DFT results

TiLi6Si (P4/nmm) was studied in r2SCAN, where its largest atomic moment equals 0.68 μB, its magnetisation equals 0.00 T, its size of the spin polarisation at Fermi level equals 0.00 % and its lead of parallel spins over the best other order equals -11 meV per magnetic atom.
Within r2SCAN, HgAg5Ti (P2_1/m) is found to have a largest atomic moment of 0.63 μB, a magnetisation of 0.00 T, a size of the spin polarisation at Fermi level of 0.00 % and a lead of parallel spins over the best other order of -8 meV per magnetic atom.
Within HSE06, Ru2NdO5 (Pnma) (remark: 4f moments left out) is found to have a largest atomic moment of 1.02 μB, a magnetisation of 0.00 T and a lead of parallel spins over the best other order of -7 meV per magnetic atom.
Within r2SCAN, TiO (Pm-3m) is found to have a largest atomic moment of 0.22 μB, a magnetisation of 0.21 T, a size of the spin polarisation at Fermi level of 14 % and a lead of parallel spins over the best other order of 7.4 meV per magnetic atom.
Within r²SCAN+U, Mo3MgO6 (C2) is found to have a largest atomic moment of 1.64 μB and a magnetisation of 0.20 T.
Within r2SCAN, AlPt5Fe2 (Cmmm) is found to have a largest atomic moment of 3.44 μB, a magnetisation of 0.00 T, a size of the spin polarisation at Fermi level of 0.00 % and a lead of parallel spins over the best other order of -125 meV per magnetic atom.
Within r2SCAN, CoRhIr2 (P4/mmm) is found to have a largest atomic moment of 1.92 μB, a magnetisation of 0.46 T, a size of the spin polarisation at Fermi level of 17 % and a lead of parallel spins over the best other order of 30.5 meV per magnetic atom.
Within r2SCAN, NiCo2V3Si3 (Amm2) is found to have a largest atomic moment of 1.56 μB, a magnetisation of 0.00 T, a size of the spin polarisation at Fermi level of 0.00 % and a lead of parallel spins over the best other order of -14 meV per magnetic atom.
Within r2SCAN, W2Fe8Si5 (P42/mnm) is found to have a largest atomic moment of 2.54 μB, a magnetisation of 1.20 T, a size of the spin polarisation at Fermi level of 23 % and a lead of parallel spins over the best other order of 41.5 meV per magnetic atom.
Within r²SCAN+U+rVV10, Sc2NiSbO6 (P-1) is found to have a largest atomic moment of 1.69 μB, a magnetisation of 0.00 T and a lead of parallel spins over the best other order of -27 meV per magnetic atom.
Within r²SCAN+U, ZrFe2Ag2O5 (P-1) is found to have a largest atomic moment of 3.93 μB, a magnetisation of 0.03 T, a size of the spin polarisation at Fermi level of 0.00 % and a lead of parallel spins over the best other order of -165 meV per magnetic atom.
Within r2SCAN, IrCaO4 (Pbcn) is found to have a largest atomic moment of 0.93 μB, a magnetisation of 0.00 T and a lead of parallel spins over the best other order of -114 meV per magnetic atom.
Within r²SCAN+rVV10, MgNb2N4 (P3) (remark: the magnetic order is undecided) is found to have a largest atomic moment of 0.11 μB, a magnetisation of 0.01 T, a size of the spin polarisation at Fermi level of 3 % and a lead of parallel spins over the best other order of 4 meV per magnetic atom.
Sc4B (R-3m) was studied in r2SCAN (remark: the magnetic order is undecided), where its largest atomic moment equals 0.45 μB, its magnetisation equals 0.23 T, its size of the spin polarisation at Fermi level equals 0.00 % and its lead of parallel spins over the best other order equals 1 meV per magnetic atom.
TiCrAl2Cu6O10 (Cm) was studied in r²SCAN+U (remark: the magnetic order is undecided), where its largest atomic moment equals 2.38 μB, its magnetisation equals 0.11 T and its lead of parallel spins over the best other order equals -29.7 meV per magnetic atom.
AlOsVTi (F-43m) was studied in r2SCAN, where its largest atomic moment equals 1.97 μB, its magnetisation equals 0.48 T, its size of the spin polarisation at Fermi level equals 22 % and its lead of parallel spins over the best other order equals 94 meV per magnetic atom.
Cd3CuO4 (C2/m) was studied in r²SCAN+U, where its largest atomic moment equals 0.66 μB, its magnetisation equals 0.00 T and its lead of parallel spins over the best other order equals -7 meV per magnetic atom.
VRuO5 (C2/c) was studied in r²SCAN+rVV10, where its largest atomic moment equals 1.15 μB, its magnetisation equals 0.00 T and its lead of parallel spins over the best other order equals -177 meV per magnetic atom.
Within r²SCAN+U, Ni2BaSiO6 (P1) is found to have a largest atomic moment of 1.69 μB, a magnetisation of 0.00 T and a lead of parallel spins over the best other order of -4 meV per magnetic atom.
Within r²SCAN+rVV10, BiNi2 (Cmcm) (remark: the magnetic order is undecided) is found to have a largest atomic moment of 0.39 μB, a magnetisation of 0.13 T, a size of the spin polarisation at Fermi level of 22 % and a lead of parallel spins over the best other order of 3 meV per magnetic atom.
Mn3ScSi (Pnma) was studied in r2SCAN, where its largest atomic moment equals 3.71 μB, its magnetisation equals 0.00 T, its size of the spin polarisation at Fermi level equals 0.00 % and its lead of parallel spins over the best other order equals -174 meV per magnetic atom.
RuSr3O5 (P4/nbm) was studied in r2SCAN (remark: the magnetic order is undecided), where its largest atomic moment equals 1.10 μB, its magnetisation equals 0.18 T, its size of the spin polarisation at Fermi level equals 100 % and its lead of parallel spins over the best other order equals 0.0 meV per magnetic atom.
LaCmAu2 (P21/m) was studied in r2SCAN, where its largest atomic moment equals 6.94 μB, its magnetisation equals 0.00 T, its size of the spin polarisation at Fermi level equals 0.00 % and its lead of parallel spins over the best other order equals -11 meV per magnetic atom.
Within r2SCAN, Mn3VTiZr (P-3m1) is found to have a largest atomic moment of 2.67 μB, a magnetisation of 0.43 T and a size of the spin polarisation at Fermi level of 14 %.
iridium oxide (IrO2) (Pa-3) was studied in r2SCAN, where its largest atomic moment equals 0.28 μB, its magnetisation equals 0.25 T, its size of the spin polarisation at Fermi level equals 22 % and its lead of parallel spins over the best other order equals 12 meV per magnetic atom.
IrNi2Cr (P3_121) was studied in r2SCAN, where its largest atomic moment equals 2.41 μB, its magnetisation equals 0.62 T, its size of the spin polarisation at Fermi level equals 28 % and its lead of parallel spins over the best other order equals 44 meV per magnetic atom.
MnCoAl2 (Cmcm) was studied in r2SCAN, where its largest atomic moment equals 3.48 μB, its magnetisation equals 0.00 T, its size of the spin polarisation at Fermi level equals 0.00 % and its lead of parallel spins over the best other order equals -50 meV per magnetic atom.
Mn2Na3P3 (Imma) was studied in r2SCAN, where its largest atomic moment equals 3.65 μB, its magnetisation equals 0.00 T and its lead of parallel spins over the best other order equals -513 meV per magnetic atom.
In experiments on CuFeO2 (delafosite, R-3m), the ordered moment is 4.4 μB (for Fe). In experiments on CuFeO2 (delafossite, rhombohedral, R-3m), the saturation moment per atom is 1.25 μB (powder, in a saturating field, 8 K, pulsed-field magnetization). CuFeO2 (I213) was studied in r²SCAN+U, where its largest atomic moment equals 3.76 μB, its magnetisation equals 0.00 T and its lead of parallel spins over the best other order equals -174 meV per magnetic atom.
Within r2SCAN, Ba5CuC2O2 (Immm) (remark: the magnetic order is undecided) is found to have a largest atomic moment of 0.03 μB, a magnetisation of 0.02 T and a size of the spin polarisation at Fermi level of 2 %.
Within r2SCAN, skutterudite FeAs3 is found to have a largest atomic moment of 1.30 μB, a magnetisation of 0.00 T, a size of the spin polarisation at Fermi level of 0.00 % and a lead of parallel spins over the best other order of -7 meV per magnetic atom.
Within r2SCAN, Tb2ScGe2 (P4/mbm) (remark: 4f moments left out) is found to have a largest atomic moment of 0.17 μB, a magnetisation of 0.06 T, a size of the spin polarisation at Fermi level of 3 % and a lead of parallel spins over the best other order of 6 meV per magnetic atom.